First-principles data

1. Ba2SiTe4 in P21/m: diffusion Monte Carlo on cohesion (with LDA's fixed nodes, against r²SCAN+rVV10) DMC correction to E_coh -0.06 eV atom⁻¹
2. Ca2InGa3P4 in P3m1: LDA formation energy -0.69 eV atom⁻¹
3. cesium molybdenum fluoride (Cs3Mo2F9) in R3m: r²SCAN formation energy -2.86 eV atom⁻¹
4. BaVB2O6 in R-3: a learned potential, on a structure that the potential relaxed and DFT didn't mean atomic volume of the structure optimised with a machine-learned potential and not with DFT 11.59 Å³ per atom, E_f (MLIP energy and geometry, not DFT-relaxed) -2.844 eV atom⁻¹, MLIP energy above competing phases (MLIP-relaxed structure, no DFT relaxation) 74 meV per atom
5. trolleite (Al4(PO4)3(OH)3): r²SCAN r2SCAN electronic dielectric constant 2.63
6. Ba2IrTaSe6 in R-3: HSE06 calculated minimum vertical gap between the valence and conduction bands 0.55 eV
7. potassium copper sulfide (K3Cu8S8) in Imm2: r²SCAN volumetric mass density 4.12 g/cc, energy relative to competing phases 31 meV per atom, cohesive energy per atom 3.60 eV atom⁻¹, density of states at the Fermi level 0.66 per eV per atom
8. powellite (CaMoO4): r²SCAN+U net magnetization 0.00 μB/atom
9. zirconium chloride (ZrCl3) in P3112: r²SCAN+rVV10 volume per atom 24.0 Å³ per atom; vs experimental value: ZrCl3 (C2/m): volume = 40.84 Å³/atom (diffraction)
10. hexagonal Cs2AgCrCl6: r²SCAN+U highest magnetic moment on any atom 2.82 μB, μ_0M_s 0.00 T, min(E_non-FM) − EFM -1 meV per magnetic atom
11. Cs6Tl2Pb7 intermetallic in P1: r²SCAN volume per atom 51.8 Å³ per atom
12. CsVOF3 in P4bm: r²SCAN+rVV10 volumetric mass density 4.49 g/cc, energy relative to competing phases 35 meV per atom, cohesive energy per atom 4.97 eV atom⁻¹
13. potassium sodium sulfide (K3NaS2) in P-4m2: r²SCAN net magnetization 0.00 μB/atom
14. YMn2PO in Cmcm: r²SCAN+rVV10 formation energy -1.73 eV atom⁻¹
15. cesium iron oxide (Cs6Fe4O9) in C2: r²SCAN+rVV10 formation energy -1.74 eV atom⁻¹
16. NiAs-type CoSe in P63/mmc: r²SCAN highest magnetic moment on any atom 1.53 μB, μ_0M_s 0.53 T, magnitude of the spin polarisation P at the Fermi energy 6 %, min(E_non-FM) − EFM 7 meV per magnetic atom
17. RbPF6 in R-3, gap: HSE06: the Bethe-Salpeter equation (on r²SCAN's bands) lowest singlet exciton binding energy from the Bethe–Salpeter equation 2.713 eV, first bright exciton energy above S1 1020 meV, total oscillator strength f_tot of the first bright exciton 0.74 per nm³, polarization-maximized oscillator strength of the lowest bright excitonic transition 1.1 per nm³, singlet–triplet exchange splitting of the lowest exciton 427.7 meV
18. zirconium nickel boride (ZrNiB2) in Pnma: PBE volumetric mass density 6.77 g/cc, energy relative to competing phases 75 meV per atom, cohesive energy per atom 6.60 eV atom⁻¹, density of states at the Fermi level 0.49 per eV per atom
19. CuBS2 in Pna21: PBE net magnetization 0.00 μB/atom
20. URhGe in Pnma: r²SCAN volumetric mass density 12.06 g/cc, energy relative to competing phases -62 meV per atom, cohesive energy per atom 5.67 eV atom⁻¹, density of states at the Fermi level 0.99 per eV per atom
21. BaSiN2 in Cmce: r²SCAN shear modulus of elasticity 41 GPa, elastic modulus 108 GPa
22. NaTiF5 in P21/c: r²SCAN+rVV10 K0 30 GPa
23. Ba2Be2O(BO3)2 in P312: r²SCAN formation energy -2.99 eV atom⁻¹
24. lithium silver chromium chloride (Li4AgCrCl8) in Cmmm: r²SCAN+U (remark: the magnetic order is undecided) highest magnetic moment on any atom 2.76 μB, μ_0M_s 0.13 T, min(E_non-FM) − EFM 0.0 meV per magnetic atom
25. CaAlF5 in P21/c: r²SCAN volumetric mass density 2.99 g/cc, energy relative to competing phases 7 meV per atom, cohesive energy per atom 5.46 eV atom⁻¹
26. iron titanium oxide (Fe3TiO6) in P-1, transition: Néel: PBE+U linear response, mean field linear-response MFA antiferromagnetic transition temperature T_N 541 K
27. CrB-type NiB: the RPA on formation and cohesion (on PBEsol's orbitals) RPA formation energy -0.17 eV atom⁻¹; vs experimental value: formation enthalpy = -46 kJ/mol (quoted from thermochemical reference data)
28. spinel MgTi2S4 in Fd-3m, double counting: fixed, kelvin: 600: PBEsol+DMFT at 600 K with a fixed double counting, paramagnetic calculated paramagnetic-phase band gap from dynamical mean-field theory 0.0 eV, m*/m_band (DMFT) 1.8, DMFT electronic specific heat coefficient per formula unit 35.9 mJ/(mol K²), largest long-lived local moment of the paramagnet along a single axis from dynamical mean-field theory 0.6 μB, largest single-axis instantaneous local moment from dynamical mean-field theory 1.54 μB
29. EuOBr in P4/nmm: r²SCAN+rVV10 (remark: the magnetic order is undecided) highest magnetic moment on any atom 5.99 μB, μ_0M_s 1.14 T, magnitude of the spin polarisation P at the Fermi energy 100 %, min(E_non-FM) − EFM 1 meV per magnetic atom
30. CuSi2P3 in Cc: r²SCAN energy liberated on incorporation of O2 8.56 eV per molecule, first-step O2 uptake by mass 30.1 %
31. GdHg4Cd3 intermetallic in Im-3m: r²SCAN volumetric mass density 11.34 g/cc, energy relative to competing phases 54 meV per atom, cohesive energy per atom 1.30 eV atom⁻¹, density of states at the Fermi level 0.41 per eV per atom
32. K2HoIO6 in Fm-3m: PBE (remark: 4f moments left out) net magnetization 0.00 μB/atom